First-principles data

- tetragonal strontium titanate (I4/mcm, no. 140): r2SCAN mean atomic volume 11.9 Å³ per atom; vs measured: volume = 11.84 Å³/atom (diffraction)
- NiSeO3 (nickel selenite) (Pnma, no. 62): r²SCAN+U+rVV10 mean atomic volume 10.9 Å³ per atom
- Hg2Ta2O7 (P3_121, no. 152): r2SCAN mean atomic volume 13.1 Å³ per atom
- PbZn8Be23Te32 (P-42m): r2SCAN mean atomic volume 24.7 Å³ per atom
- BaRu2Ga9 (P6/mmm, no. 191): r2SCAN mean atomic volume 19.0 Å³ per atom
- Zr35TaReAl17C18 (P3m1): r2SCAN mean atomic volume 17.2 Å³ per atom
- tetragonal strontium carbide (I4/mmm, no. 139): r2SCAN mean atomic volume 19.1 Å³ per atom; vs measured: volume = 19.09 Å³/atom (diffraction)
- CsRbSc4Hf6N12 (Pmma, no. 51): r2SCAN mean atomic volume 13.1 Å³ per atom
- AgRu2S2Cl (I4/mmm, no. 139): r2SCAN mean atomic volume 19.6 Å³ per atom
- LuHfTaO6 (P2_12_12_1, no. 19): HSE06 mean atomic volume 12.2 Å³ per atom
- MgHf2Ti3N6 (C2/m, no. 12): r2SCAN mean atomic volume 10.3 Å³ per atom
- SrO2 (strontium peroxide) (C2/c, no. 15): r²SCAN0 mean atomic volume 14.4 Å³ per atom; vs measured: SrO2 (I4/mmm): volume = 13.76 Å³/atom (diffraction)
- Mg4AgP3 (Imm2, no. 44): HSEsol mean atomic volume 20.5 Å³ per atom
- GdBi11O12(SO3)6 (P1): r2SCAN mean atomic volume 14.2 Å³ per atom
- Cs2Pt2In (C2/m, no. 12): r²SCAN+rVV10 mean atomic volume 44.3 Å³ per atom
- Ba3IrTe5 (P6_3/mcm, no. 193): r2SCAN mean atomic volume 34.5 Å³ per atom
- SrIn2S4 (strontium indium sulfide) (I422, no. 97): r²SCAN+rVV10 mean atomic volume 25.6 Å³ per atom; vs measured: SrIn2S4 (Fddd): volume = 25.66 Å³/atom (diffraction)
- fcc iron: r2SCAN mean atomic volume 12.1 Å³ per atom; vs measured: volume = 11.58 Å³/atom (diffraction)
- CoGaGe (Pnma): r2SCAN mean atomic volume 13.6 Å³ per atom
- Sc6TaTe7I7 (P-3, no. 147): r²SCAN+D4 mean atomic volume 33.4 Å³ per atom
- GaSbO3 (R-3): rev-vdW-DF2 mean atomic volume 15.1 Å³ per atom
- Nb2Ni5Si3P3S2 (P3m1, no. 156): r2SCAN mean atomic volume 14.4 Å³ per atom
- NiFeHfTi2Mo17S39 (P1): r2SCAN mean atomic volume 18.5 Å³ per atom
- Ta2NiPt3 (Pmmm): r2SCAN mean atomic volume 15.1 Å³ per atom
- Zn2AlO2(BO3) (Pbam, no. 55): r2SCAN mean atomic volume 9.2 Å³ per atom
- Lu2TaS6 (P-31m, no. 162): r²SCAN+D4 mean atomic volume 22.8 Å³ per atom
- Ba7B30 (P4/mmm, no. 123): r2SCAN mean atomic volume 13.5 Å³ per atom
- LiZn6Mo16TcO56 (P1, no. 1): r2SCAN mean atomic volume 18.1 Å³ per atom
- EuGa3Nb12O35F (P1, no. 1): r2SCAN mean atomic volume 12.1 Å³ per atom
- K2BeSiS4 (P2/c): r2SCAN mean atomic volume 24.4 Å³ per atom
- Zn5BeCl4 (I-4): r2SCAN mean atomic volume 20.5 Å³ per atom
- ZrOSe (P4/nmm, no. 129): r²SCAN+rVV10 mean atomic volume 14.9 Å³ per atom